Simulation summary

* tetragonal Bi2OS2 in P4/nmm, at 2 gigapascals: rev-vdW-DF2 calculated smallest direct gap 0.862 eV; vs measured: Bi2OS2 (tetragonal layered, CeOBiS2 type, P4/nmm) at ambient pressure: band gap = 0.99 eV (powder, diffuse reflectance)